When Fe$_3$Ru$_3$TiHf$_2$Si$_3$ (#44) is calculated with SCAN+rVV10, the theoretical band gap is 0.76 eV.
When AlCr$_2$B (#194) ([11$\bar{2}$0] axis strained uniaxially by +1.6%) is calculated with DFT-HSE06, the theoretical band gap is 0.00 eV.
We ran DFT-HSE06 on MnSr$_2$O$_3$ (#71) ([010] axis strained uniaxially by +1%) and found that its theoretical band gap is 0.00 eV.
When InRh$_2$Zn (#225) is calculated with HISS, the theoretical band gap is 0.00 eV.
When AuAg$_2$K$_3$F$_6$ (#12) is calculated with HISS+SOC, the theoretical band gap is 4.74 eV.
When Ba$_2$O$_5$I (#5) is calculated with DFT-HSE06, the theoretical band gap is 0.00 eV.
We ran HSE12s on ZrScN (#187) and found that its theoretical band gap is 0.00 eV.
We ran DFT-HSE06 on InAuZr (#216) (-2.25% biaxial strain parallel to (111)) and found that its theoretical band gap is 0.61 eV.
When K$_2$H$_2$S (#139) is calculated with DFT-HSE06, the theoretical band gap is 4.54 eV.
When ZnCuLaGe$_2$ (#119) is calculated with HISS+SOC, the theoretical band gap is 0.00 eV.
When Mg5ZnO6 (R32) (-0.5% biaxial strain in the (0001) plane) is calculated with M06-SX, the theoretical band gap is 4.82 eV.
We ran HSEsol+SOC on Al$_2$PtMo (#123) (-2% biaxial strain parallel to (001)) and found that its theoretical band gap is 0.00 eV.
When Zn$_3$Cd$_4$S$_5$Te$_2$ (#160) (external pressure of 4.5 GPa) is calculated with DFT-HSE06, the theoretical band gap is 0.43 eV.
We ran DFT-HSE06 on CdZnBe$_2$Se$_4$ (#82) and found that its theoretical band gap is 3.18 eV.
We ran r2SCAN+rVV10 on r-BN (#160) ([11$\bar{2}$0] axis strained uniaxially by +1.5%) and found that its theoretical band gap is 4.54 eV. In the lab, unstrained BN (3-layer polytype, R3m) shows an optical gap of 5.95 eV (8 K, micro-photoluminescence).
When Ga$_2$MgGeN$_4$ (#121) (fixed MgAl$_2$GeN$_4$ cell) is calculated with DD-PBE0, the theoretical band gap is 3.98 eV.
We ran HISS on Hg$_5$CdS$_4$Te$_2$ (#156) and found that its theoretical band gap is 0.00 eV.
We ran HSE12s on V3S2 (I4/mmm) (at 3 GPa) and found that its theoretical band gap is 0.00 eV.
When vacancy-ordered double perovskite Cs2PtBr6 (Fm-3m) is calculated with DFT-HSE06, the theoretical band gap is 2.39 eV. Measurements on it find an optical gap of 1.88 eV (powder).
We ran DFT (LDA) on Sn$_2$SrS$_3$ (#12) and found that its theoretical band gap is 0.69 eV.
When W$_7$Mo$_2$ (#164) is calculated with DFT-HSE06, the theoretical band gap is 0.00 eV.
When Al$_3$N$_2$P (#156) ([0001]–[11$\bar{2}$0] shear strain: +3%) is calculated with DFT-HSE06, the theoretical band gap is 0.00 eV.
We ran DFT-HSE06 on ordered InP$_{0.25}$Sb$_{0.75}$ (#160) (-4.5% biaxial strain parallel to (0001)) and found that its theoretical band gap is 0.00 eV.
When Bi$_4$Te$_4$SeS (#10) is calculated with optB86b-vdW, the theoretical band gap is 0.17 eV.